Computed values

As measured, RbNiCl3 (P63/mmc) has a C11 of 37.1 GPa (295 K, Brillouin scattering) and a C33 of 54.2 GPa (at room temperature, by Brillouin scattering). With MACE-MPA-0+D3(BJ) (machine-learned potential), we obtain for RbNiCl3 [P6_3/mmc] (remark: not the ground state) a shear modulus (Hill average) of 9.98 GPa, a Young's modulus (Hill average) of 25.98 GPa, an elastic constant C11 of 37.11 GPa, an elastic constant C12 of 12.67 GPa, an elastic constant C13 of 10.03 GPa and an elastic constant C33 of 59.03 GPa.

With PBEsol, we obtain for Pb3S2Se [Immm] a shear modulus (Hill average) of 31.52 GPa, a Young's modulus (Hill average) of 80.01 GPa, a Poisson's ratio (Hill average) of 0.269, a longitudinal speed of sound in a polycrystal of 3.542 km/s and a transverse speed of sound in a polycrystal of 1.991 km/s.

Calculations on ordered In0.5Ga0.5Se [R3m] with PBE+D3(BJ) yield a shear modulus (Hill average) of 17.73 GPa, a Young's modulus (Hill average) of 44.30 GPa, an elastic constant C11 of 76.81 GPa, an elastic constant C12 of 22.40 GPa and an elastic constant C13 of 12.61 GPa.

Calculations on ScZrGa2Ge2 [Amm2] with PET-OMAD-S (machine-learned potential) yield a shear modulus (Hill average) of 47.58 GPa, a Young's modulus (Hill average) of 122.2 GPa, a Poisson's ratio (Hill average) of 0.284, a longitudinal speed of sound in a polycrystal of 4.851 km/s, a transverse speed of sound in a polycrystal of 2.664 km/s and an elastic Debye temperature of 341.4 K.

With rigid-ion Morse (force field), we obtain for BaSrSnTiO6 [Pmmm] a shear modulus (Hill average) of 90.89 GPa, a Young's modulus (Hill average) of 229.2 GPa and a highest zone-centre vibration of the computed cell of 751.4 cm⁻¹.

Calculations on AlGa3Sb3Bi [Pmm2] with PET-MAD-S 1.6 (machine-learned potential) yield a shear modulus (Hill average) of 27.32 GPa, a Young's modulus (Hill average) of 68.69 GPa, a highest zone-centre vibration of the computed cell of 304.8 cm⁻¹, an energy of mixing from Ga4Sb3Bi and Al4Sb3Bi in the Pmm2 structure of 6.913 meV/atom, a Poisson's ratio (Hill average) of 0.257 and a longitudinal speed of sound in a polycrystal of 3.848 km/s.

With PET-OMat-S (machine-learned potential), we obtain for La2Pd4Zn3Ge3 [P6/mmm] a shear modulus (Hill average) of 35.16 GPa, a Young's modulus (Hill average) of 93.37 GPa, an elastic constant C11 of 141.8 GPa, an elastic constant C12 of 61.45 GPa, an elastic constant C13 of 64.85 GPa and an elastic constant C33 of 146.9 GPa.

In the lab, Ti5C2N3 (alloy, Fm-3m) shows a Young's modulus of 459 GPa (298 K, sound velocity). In the lab, TiC0.40N0.60 (rocksalt (B1), Fm-3m) shows a shear modulus of 200 GPa (ceramic, 300 K, surface Brillouin scattering). With PET-MAD-S 1.6 (machine-learned potential), we obtain for Ti5C2N3 [C2/m] a shear modulus (Hill average) of 172.5 GPa and a Young's modulus (Hill average) of 425.2 GPa.

Calculations on InAlGaAs3 [C222_1] with PET-MAD-S 1.6 (machine-learned potential) yield a shear modulus (Hill average) of 34.67 GPa, a Young's modulus (Hill average) of 87.92 GPa, a highest zone-centre vibration of the computed cell of 348.6 cm⁻¹ and an energy of mixing from InGa2As3 and InAl2As3 in the I-4m2 structure of 1.61 meV/atom.

With PET-OMAD-S+D3(BJ) (machine-learned potential), we obtain for ordered CuBr0.5Cl0.5 [P-4m2] a shear modulus (Hill average) of 9.49 GPa, a Young's modulus (Hill average) of 27.17 GPa, an energy of mixing from CuCl and CuBr in the F-43m structure of 2.329 meV/atom, a Poisson's ratio (Hill average) of 0.431, a longitudinal speed of sound in a polycrystal of 3.878 km/s and a transverse speed of sound in a polycrystal of 1.352 km/s.

With PET-OMat-S (machine-learned potential), we obtain for Ta3GeSi5 [C2] a shear modulus (Hill average) of 123.8 GPa, a Young's modulus (Hill average) of 300.6 GPa, a Poisson's ratio (Hill average) of 0.214, a longitudinal speed of sound in a polycrystal of 6.046 km/s, a transverse speed of sound in a polycrystal of 3.648 km/s and an elastic Debye temperature of 487.0 K.

Calculations on HfZr2Sn3N8 [C2/m] with PET-OMat-S (machine-learned potential) yield a shear modulus (Hill average) of 91.35 GPa, a Young's modulus (Hill average) of 232.5 GPa, a highest zone-centre vibration of the computed cell of 707.4 cm⁻¹, an energy of mixing from Hf3Sn3N8 and Zr3Sn3N8 in the R-3m structure of 0.319 meV/atom, a Poisson's ratio (Hill average) of 0.273 and a longitudinal speed of sound in a polycrystal of 6.378 km/s.

With MACE-MPA-0 (machine-learned potential), we obtain for SnC3Si12 [P3m1] a shear modulus (Hill average) of 34.58 GPa, a Young's modulus (Hill average) of 91.32 GPa, an elastic constant C11 of 122.3 GPa, an elastic constant C12 of 58.40 GPa, an elastic constant C13 of 56.30 GPa and an elastic constant C33 of 189.2 GPa.

In experiments on Ta2O5 (phase not stated), the shear modulus is 58 GPa (effective C44 of textured sputtered film, surface acoustic waves) and the Young's modulus is 116 GPa (film, ion-beam sputtered, 150 nm on fused silica, nanoindentation continuous stiffness). Calculations on Ta2O5 [Pbam] with r2SCAN yield a shear modulus (Hill average) of 21.15 GPa and a Young's modulus (Hill average) of 47.65 GPa.

Calculations on TaVN2 [P-6m2] with MACE-MPA-0 (machine-learned potential) yield a shear modulus (Hill average) of 104.9 GPa, a Young's modulus (Hill average) of 276.9 GPa, an elastic constant C11 of 456.5 GPa, an elastic constant C12 of 178.6 GPa, an elastic constant C13 of 125.6 GPa and an elastic constant C33 of 529.7 GPa.

With MACE-MPA-0 (machine-learned potential), we obtain for ordered HfSn0.5Ge0.5O4 [Immm] a shear modulus (Hill average) of 93.56 GPa, a Young's modulus (Hill average) of 240.1 GPa, a highest zone-centre vibration of the computed cell of 751.1 cm⁻¹, an energy of mixing from HfSnO4 and HfGeO4 in the Cmmm structure of 7.022 meV/atom, a Poisson's ratio (Hill average) of 0.283 and a longitudinal speed of sound in a polycrystal of 6.283 km/s.

With PET-MAD-S 1.6 (machine-learned potential), we obtain for Y4P2Se3 [P-43m] a shear modulus (Hill average) of 5.97 GPa, a Young's modulus (Hill average) of 17.18 GPa, an elastic constant C11 of 78.09 GPa, an elastic constant C12 of 32.39 GPa, an elastic constant C44 of 1.27 GPa and a Poisson's ratio (Hill average) of 0.440.

Calculations on luzonite-type In0.25Ga0.75N with PBE yield a shear modulus (Hill average) of 84.74 GPa, a Young's modulus (Hill average) of 215.3 GPa, an energy of mixing from InN and GaN in the F-43m structure of 41.89 meV/atom, a Poisson's ratio (Hill average) of 0.271, a Vickers hardness (empirical estimate) of 12.80 GPa and a longitudinal speed of sound in a polycrystal of 6.601 km/s.

Calculations on MgNi2AgGe2 [Pmn21] with PET-OMat-S (machine-learned potential) yield a shear modulus (Hill average) of 20.38 GPa and a Young's modulus (Hill average) of 57.33 GPa.

With PET-OMat-S (machine-learned potential), we obtain for La2Pt3AuSn3Si [P1] a shear modulus (Hill average) of 20.22 GPa, a Young's modulus (Hill average) of 56.58 GPa, a highest zone-centre vibration of the computed cell of 321.8 cm⁻¹ and an energy of mixing from La2Pt3AuSi4 and La2Pt3AuSn4 in the C2 structure of 19.50 meV/atom.

With PBEsol, we obtain for Pb6S5Se [P-3m1] a shear modulus (Hill average) of 32.46 GPa, a Young's modulus (Hill average) of 82.23 GPa, an elastic constant C11 of 100.0 GPa, an elastic constant C12 of 30.27 GPa and an elastic constant C13 of 45.83 GPa.

Calculations on Ti2HfVGe4Si4 [C222] with PET-MAD-S 1.6 (machine-learned potential) yield a shear modulus (Hill average) of 96.12 GPa, a Young's modulus (Hill average) of 231.0 GPa, a highest zone-centre vibration of the computed cell of 373.3 cm⁻¹, an energy of mixing from TiVGe2Si2 and TiHfGe2Si2 in the F222 structure of -3.099 meV/atom, a Poisson's ratio (Hill average) of 0.202 and a longitudinal speed of sound in a polycrystal of 6.181 km/s.

With SevenNet-0 (machine-learned potential), we obtain for Fe4TeSeO12 [Cmmm] a shear modulus (Hill average) of 84.41 GPa, a Young's modulus (Hill average) of 214.9 GPa, a highest zone-centre vibration of the computed cell of 736.8 cm⁻¹, an energy of mixing from Fe2TeO6 and Fe2SeO6 in the P42/mnm structure of -0.395 meV/atom, a Poisson's ratio (Hill average) of 0.273 and a longitudinal speed of sound in a polycrystal of 7.118 km/s.

With PET-OMat-S (machine-learned potential), we obtain for HfTi2NbN4 [C2/m] a shear modulus (Hill average) of 132.1 GPa, a Young's modulus (Hill average) of 339.5 GPa, a Poisson's ratio (Hill average) of 0.285, a longitudinal speed of sound in a polycrystal of 7.255 km/s, a transverse speed of sound in a polycrystal of 3.979 km/s and an elastic Debye temperature of 602.7 K.